[r²SCAN] Hf6TaN8 in Fm-3m: theoretical density = 12.58 g/cm^3, energy above the convex hull of competing phases = 35 meV/atom, cohesive energy per atom = 7.47 eV/atom, total density of states (TDOS) at E_F = 0.24 per eV per atom
[r²SCAN+rVV10] CsKSb in Pnma: lattice contribution to the thermal conductivity along a at room temperature (Boltzmann transport, r2SCAN functional) = 0.38 W/mK, lattice thermal conductivity along the b axis at room temperature (BTE, r2SCAN) = 0.43 W/mK, c-axis κ_lat at room temperature from first-principles Boltzmann transport (r²SCAN) = 0.47 W/mK, MFP below which phonons contribute 50% of κ_lat at room temperature (r²SCAN, BTE) = 14.6 nm, directionally averaged lattice thermal conductivity κ_l at room temperature for a monoisotopic composition (Peierls–Boltzmann equation, r2SCAN) = 0.43 W/mK, four-phonon scattering fraction for heat-carrying modes at room temperature from the Boltzmann transport equation with r2SCAN = 13.3 %
[HSE06] argutite (germanium oxide): formation energy per atom = -1.7 eV/atom [expt.: formation enthalpy = -580.1 kJ/mol, or -2.004 eV/atom (298.15 K)]
[HSEsol] HgBe3Te4 in C2: volume per atom = 24 A^3/atom
[derived from AMSET without the carriers' screening of phonons (r²SCAN's bands fitted to HSE06's, with spin-orbit coupling), and from the phonons' Boltzmann equation (r²SCAN+rVV10)] Li5SrMgBi2Sb in R3m: ZT_max (n-type, T = 600 K, κ_ph scaled from 300 K) = 0.99
[r²SCAN] PbGa2Al3TaO11 in P63mc: magnetic moment = 0.0 μ_B/atom
[r²SCAN+rVV10] aluminium monotelluride in R-3m: formation energy per atom = -0.4 eV/atom
[r²SCAN] (010) LuGa2Al surface in Cmcm: γ_surf = 1.1 J m-2
[r²SCAN] Ba3FeMoTcO9 in P4mm, wavelength: 555, thickness: 200: polarization-dependent reflectance difference (555 nm) = 3 points
[r²SCAN+rVV10] NbIn4S2 in P-3m1: formation energy per atom = -0.6 eV/atom
[r²SCAN] magnesium orthotellurate in Ia-3: bulk modulus K = 144 GPa
[HSEsol] AgScOSe in P4/nmm: theoretical band gap = 1.9 eV
[r²SCAN] (0001) Tl2CaTe2 surface in R-3m: ionisation energy = 3.6 eV
[r²SCAN+rVV10] (201) pyrite-type rhodium ditelluride surface: γ_surf = 0.8 J m-2
[r²SCAN+rVV10] SrCd2Sb2 in P-3m1: bulk modulus K = 45 GPa
[phonons alone in r²SCAN, at 300 K] Sc2ZnAl in Fm-3m, spin-orbit: if heavy: r2SCAN electron-phonon resistivity at room temperature, SOC-corrected where applicable = 21.28 micro-ohm cm, conduction-electron mean free path at room temperature calculated with r2SCAN plus any correction for spin-orbit interaction = 8.0 nm
[r²SCAN] Zn2Be7S8 in P-4m2: formation energy per atom = -1.1 eV/atom
[r²SCAN+rVV10] CuSb2 in Fm-3m: plasma frequency for light polarized along a = 9.63 eV, plasma frequency ω_p along b = 9.63 eV, c-axis plasma frequency = 9.63 eV, highest Drude plasma frequency along any direction = 9.63 eV
[r²SCAN+rVV10] In2Te5(I) in Cc: magnetic moment = 0.0 μ_B/atom
[r²SCAN] SiB4P3 in P-43m: theoretical band gap = 0.0 eV
[r²SCAN] (001) ZnGaAlGeN4 surface in I-4 (remark: may be polar): γ_surf = 2.8 J m-2
[r²SCAN+U] Rh2WO6 in P42/mnm: shear modulus = 91 GPa, modulus of elasticity = 243 GPa
[a fit to the RPA's screening (on r²SCAN's bands)] MgZr(BO3)2 in R-3: range-separation parameter = 1.47 Å⁻¹
[Meep, on r²SCAN] W2IrAl2 in I4/mmm: photomask dense-line image contrast = 94.1 %, mask's best-focus shift between two pitches = 5.1 nm